DFT results

According to r2SCAN, BeCO₃ in P4₁22, No. 91 (temperature: 300, grain: 20) has a c-axis lattice thermal conductivity at 300 K from the Boltzmann transport equation with r2SCAN of 2.69 W m-1 K-1.
According to r2SCAN, the (2 1 2) surface plane of Fe₂PdPt in P4/mmm, No. 123 has an electron work function of 4.54 eV.
According to HSE06, GeSi4C5 in I-4 has a calculated E_gap of 2.32 eV.
According to r2SCAN, Ti10Ta5C12 in R3 has a G of 184 GPa and a Young's modulus E of 444 GPa.
At the Boltzmann equation in r²SCAN level, Ac₂O₃ in C2/m, No. 12 (temperature: 300) shows an average lattice thermal conductivity at 300 K (r2SCAN) of 1.62 W m-1 K-1, a lowest directional κL at 300 K (r2SCAN, phonon BTE) of 1.30 W m-1 K-1, a r2SCAN Boltzmann-transport lattice thermal conductivity anisotropy (highest/lowest direction) at 300 K of 1.53, a r2SCAN Boltzmann-equation mean phonon linewidth relative to frequency at 300 K of 5.05 % and a fraction of the phonon thermal conductivity carried by interband tunneling at 300 K (r2SCAN BTE) of 24.79 %.
According to r²SCAN+U, HgNiPtO₄ in P4₁22, No. 91 has an atomic volume of 12.4 A^3/atom.
According to r2SCAN, Ag₃Cd₂In in P2/c, No. 13 has an atomic volume of 19.2 A^3/atom.
According to r2SCAN, HfZrSi2 in Amm2 has an enthalpy of formation of -0.92 eV per atom.
At the r2SCAN level, Fe₇TaO₁₂ in Cc, No. 9 shows a volumetric mass density of 6.10 g/cm³, a ΔE vs. competing phases of 42 meV atom⁻¹ and a cohesive energy of the solid of 5.59 eV per atom.
At the r2SCAN level, ScW₂B₆ in R3̄m, No. 166 shows an incompressibility of 279 GPa.
According to PBEsol, α-Si₃N₄ (temperature: 300) has a phonon contribution to the thermal conductivity along c at 300 K (Peierls–Boltzmann equation, GGA-PBEsol) of 140.52 W m-1 K-1. Experimentally, Si3N4 (P31c) has a thermal conductivity of 59 W/(m K) (300 K).
At the a learned potential, Reuss's bound at 300 K, on a structure that the potential relaxed and DFT didn't level, Rb₈OF₆ in Fm3̄m, No. 225 shows a MLIP-predicted bulk modulus (Reuss average) at 300 K of 21.1 GPa.
According to r2SCAN, Sr₂YN₂ in R3̄m, No. 166 has a magnetic moment per atom of 0.00 μ_B/atom.
According to r²SCAN+U, Sr₃MnV₂O₈ in P2₁, No. 4 has a volumetric mass density of 5.11 g/cm³ and a ΔE vs. competing phases of 30 meV atom⁻¹.
According to full matrix elements in PBEsol, on HSE06's bands, hexagonal antiperovskite Ba₃BiN (carriers: holes) has a hole mobility μh (full matrix elements) of 200 cm² V⁻¹ s⁻¹.
According to r2SCAN, Sr₂Rh₃Ir₂B₄ in F222, No. 22 has an atomic volume of 14.3 A^3/atom.
At the G₀W₀@r²SCAN (with r²SCAN's spin-orbit coupling added) level, Rb₃Sc(PO₄)₂ in P3̄m1, No. 164 shows a calculated smallest direct gap from G0W0 with spin-orbit coupling of 8.04 eV and a calculated G0W0+SOC direct–fundamental gap difference of 0.08 eV.
At the r2SCAN level, GePO₃N in P1, No. 1 shows an incompressibility of 40 GPa.
According to Boltzmann equation in r²SCAN+U, LaCr3O6 in Pnma (temperature: 600) (remark: without scattering by spins) has an average lattice thermal conductivity at 600 K (r2SCAN+U) of 3.80 W m-1 K-1, a κ_lat along the lowest-conductivity axis (T = 600 K, BTE, r²SCAN+U) of 2.96 W m-1 K-1 and a r2SCAN+U Boltzmann-transport phonon thermal conductivity anisotropy factor (highest/lowest direction) at T = 600 K of 1.73.
According to r²SCAN+rVV10, GeSi₂As₃ in Cm, No. 8 has a G of 26 GPa and a Young's modulus E of 64 GPa.
According to r2SCAN, B2P2O7F2 in P-1 has a G of 33 GPa and a Young's modulus E of 76 GPa.
According to r2SCAN, BaLa2O4 in Pnma has an atomic volume of 17.9 A^3/atom.
According to r²SCAN+rVV10, (OF₂)(SF₆) in P1̄, No. 2 has an atomic volume of 12.7 A^3/atom.
According to r2SCAN, ThTc₂ in P6₃/mmc, No. 194 (ISPIN = 1) has an enthalpy of formation of -0.13 eV per atom.
According to HSE06 with spin-orbit coupling, on the junction's k-mesh, In₃AlGeSiAs₄ in Pmn2₁, No. 31 has a calculated SOC-included band gap of the junction's host crystal of 1.02 eV.
According to r2SCAN, CaRhAl₄ in Pmma, No. 51 (spin-orbit: if heavy) has a smallest principal value of the phonon-limited resistivity tensor at 300 K of 12.01 μΩ cm, an electrical resistivity anisotropy ratio (max/min) of 2.08, an electrical resistivity due to phonon scattering at 77 K in the Ziman approximation, using r2SCAN with any correction for spin-orbit interaction of 2.04 μΩ cm, a d ln ρe-ph/dT at T = 300 K (r2SCAN, SOC-corrected where applicable) of 0.385 % per K, a Drude momentum relaxation time of electrons at 300 K in r2SCAN, with any spin-orbit coupling correction included of 17.4 fs and a plasma frequency (r2SCAN, with any SOC correction) of 3.98 eV.
According to r2SCAN, AlGe2P in Pmm2 has an incompressibility of 80 GPa.
At the r²SCANh level, In₂Po₂O₇ in Fd3̄m, No. 227 shows an enthalpy of formation of -1.26 eV per atom.
According to r2SCAN, Sc₄SbSeBr₄ in P2/c, No. 13 has a reflectivity difference ΔR between polarisations at λ = 555 nm of 5 points.
At the r2SCAN level, the (0 1 1) surface plane of Ni₂OsIr₂ in C2/m, No. 12 (ISPIN = 1) shows a surface formation energy of 2.92 J m-2.
According to r2SCAN, Ti₆Si₂P in P6̄2m, No. 189 has a volumetric mass density of 4.52 g/cm³, a ΔE vs. competing phases of -17 meV atom⁻¹, a cohesive energy of the solid of 5.43 eV per atom and a DOS at the Fermi level of 0.34 per eV per atom.
At the r²SCAN, for the best-conducting or the mean polarisation level, Ti₅N₂ in C2/c, No. 15 (remark: above a zero of ε1 at 0.30 eV that is too damped to count) shows a lowest plasmon energy ħω_p (highest-conductivity or averaged polarization) of 14.04 eV.